DFT results

Nb₂O₅ (niobium oxide) [I4/mmm]; AM05; formation energy: -2.61 eV per atom [observed: Nb2O5 (phase not stated): formation enthalpy -463.2 kcal/mol (298 K)]
MgZnSe2 [P63mc], +3.6% biaxial strain in the (0001) plane; HSE06@PBE; computed band gap: 2.04 eV
NbSe₂ (niobium selenide), isolated sheet; GFN1-xTB (tight binding); density of states within about 0.2 eV of the Fermi level: 1.599 states/eV per atom
Rb₂GeSe₃ [C2/m]; PBEsol; shortest distance from Ge to its first shell of neighbours: 2.308 Å; longest distance from Ge to its first shell of neighbours: 2.441 Å
Bi₂ScAlO₆ (bismuth scandium aluminum oxide) [P6̄m2]; LDA; computed smallest direct gap: 1.483 eV
Cu₂InScO₄ (copper indium scandium oxide) [P2/m]; PW91; formation energy: -1.77 eV per atom
AlGaV2Se8 [C2], +1.5% biaxial strain in the (001) plane; PBE0+D3(BJ)-ATM (remark: doubtful: it includes the strain energy of another functional's geometry); energy relative to the unstrained cell: 1.775 meV/atom
K₂La₂Sn₃O₁₀ (potassium lanthanum tin oxide) [I4/mmm]; PBE; density: 5.631 g/cm³; mean distance to the nearest neighbour: 2.168 Å; lattice constant a: 4.066 Å; lattice constant c: 31.12 Å; mean distance from the Sn site to its first shell of neighbours: 2.014 Å
ScSbSTe2, sheet; LDA (remark: doubtful); electron affinity: 4.50 eV
EuPd₂Si (europium palladium silicide) [Pnma]; PBE+U; lattice constant a: 7.628 Å; lattice constant b: 6.952 Å; lattice constant c: 5.769 Å
Ga₂AlSb₃ (gallium aluminum antimonide) [P3m1]; r2SCAN; volume: 29.1 Å³ per atom
SiGe [P3m1]; r2SCAN; formation energy: 0.03 eV per atom
Ge6SSe3Te2 [Cm]; MACE-MPA-0 (machine-learned potential); bulk modulus: 32 GPa
ordered Si₀.₂₅Ge₀.₇₅O₂ [C2], -1% uniaxial strain along [010]; HSE06; computed smallest direct gap: 5.801 eV
Sc₃In₂Al₃N₈ (scandium indium aluminum nitride) [Cm], Cm order with 67% unlike pairs; LDA (remark: doubtful: it includes the strain energy of another functional's geometry); energy relative to the C2/m order with 33% unlike pairs: 47.92 meV/atom
moissanite-6H (SiC), started as P63mc; non-SCC DFTB (tight binding); volume: 10.5 Å³ per atom [observed: volume 10.36 Å³/atom (6-layer polytype, diffraction)]
HfTi₂Se₆ (hafnium titanium selenide), isolated sheet, +1.2% uniaxial strain in its plane, at right angles to a shortest lattice vector; PBE; work function: 5.22 eV
KMgSb [P4/nmm]; PBEsol (remark: doubtful); hole mass (harmonic mean over directions): 0.526 m_e
VCuBr₂F [P2/m]; rSCAN; net magnetic moment: 0.60 μB per atom
MgSnTe₂ (magnesium tin telluride) [P4/mmm]; r2SCAN+rVV10; bulk modulus: 49 GPa
GaAlSeS [P3m1], +1.2% biaxial strain in the (0001) plane; PBEsol; computed band gap: 1.05 eV
Pt3Cu [Cmmm]; revPBE; computed band gap: 0.00 eV
TaSiC₂ [P3m1], -1.5% biaxial strain in the (0001) plane; revPBE; density of states within about 0.2 eV of the Fermi level: 0.237 states/eV per atom
tetradymite-type Sb₂SeTe₂, +2.25% uniaxial strain along [11-20], other dimensions held; PBE+D3(BJ) (remark: without LO-TO splitting); highest zone-center phonon frequency: 175 cm⁻¹ [observed: unstrained Sb2SeTe2 (rhombohedral tetradymite-type, R-3m): highest zone-centre phonon 168 cm⁻¹ (300 K, polarised micro-Raman)]
BaCr₂SnO₆ (barium chromium tin oxide) [P4/mmm]; PET-OMat-S (machine-learned potential); volume: 12.1 Å³ per atom
In₃Ga₄N₂As₅ [R3m]; PET-OMAD-S (machine-learned potential); volume: 21.3 Å³ per atom
ordered Mo₀.₅W₀.₅S₂ [P6̄m2], +1% biaxial strain in the (0001) plane; optB88-vdW (remark: without LO-TO splitting); highest zone-center phonon frequency: 446 cm⁻¹
CdZnMo₂O₈ (cadmium zinc molybdenum oxide) [P2]; PBE; computed smallest direct gap: 2.309 eV
WReSe₃Te [Imm2]; PBE; net magnetic moment: 0.10 μB per atom
Ti2Mo2VN5 [I4mm]; LAK (remark: doubtful: it includes the strain energy of another functional's geometry); formation energy: -0.98 eV per atom
In₃As₂Sb [P3m1]; MACE-MPA-0 (machine-learned potential); bulk modulus: 46 GPa
Mg₁₀AlBi intermetallic [C2]; SevenNet-0 (machine-learned potential); lowest optical phonon at the zone centre (negative if imaginary): 45.85 cm⁻¹